Calculated properties

crystal; symmetry; case; theory; remark; result; experimental value
WSSe; No. 187; neutral selenium vacancy, calculated in a cell of 24 atoms; PBE+D3(BJ); -; "mean outward shift of the defect site's first shell of neighbours -0.076 Å; largest shift of a host atom 0.098 Å"; -
Li4SSe; No. 166; -; PBE+D4; -; energy of formation -1.33 eV per atom; -
rock-salt GaTe; No. 225; neutral antisite tellurium on the gallium sublattice, calculated in a cell of 32 atoms; DFT-PBEsol; -; density of states within about 0.4 eV of the Fermi level 0.388 states/eV per atom; -
Na4Ta2NbBiO12; I4/mmm; -; DFT-PBE; -; energy of formation -2.20 eV per atom; -
Al2PAs; P-4m2; (100) surface, 9.9 Å film; PBE+D3; -; ionization potential 5.44 eV; -
Na2SeO4; No. 70; (010) slab, 12.9 Å thick film; DFT-PBE; -; ionization potential 6.97 eV; -
Ti3HfO8; No. 71; -; HSEsol; -; computed band gap 3.43 eV; -
face-centered cubic Ti; -; neutral hydrogen interstitial, calculated in a cell of 36 atoms; WC; -; density of states within about 0.4 eV of the Fermi level 1.587 states/eV per atom; -
GeBiSbSe4; No. 160; -; DFT-HSE06; doubtful: the step to a band edge, which was taken from another method's bands, may not hold here; computed band gap 0.30 eV; -
TiW2; Cmmm; -; PET-OMAD-S (machine-learned potential); -; volume 15.6 Å³ per atom; -
Ga3InO6; No. 146; -; DFT-PBEsol; -; volume 10.4 Å³ per atom; -
1T-HfSe2; P-3m1; Ti substituting for Hf, 1 in 9; PBE+D3(BJ); -; "lattice constant a 3.705 Å; lattice constant c 6.109 Å; mean distance from the doped site to its 6 nearest neighbours 2.586 Å; change in volume per atom -1.514 %"; -
w-BN; P63mc; -; MACE-MPA-0+D3(BJ) (machine-learned potential); -; volume 5.8 Å³ per atom; BN (F-43m): volume 5.91 Å³/atom (diffraction)
Hf3Se5Te; -; sheet; DFT-PBE; -; electron affinity 4.89 eV; -
1T-HfS2; -; sheet, number of layers: 4; r2SCAN+D3(BJ); -; electron affinity 5.13 eV; -
In3Ga2As5; No. 160; -; PET-OMat-S+D3(BJ) (machine-learned potential); -; energy of formation -0.19 eV per atom; -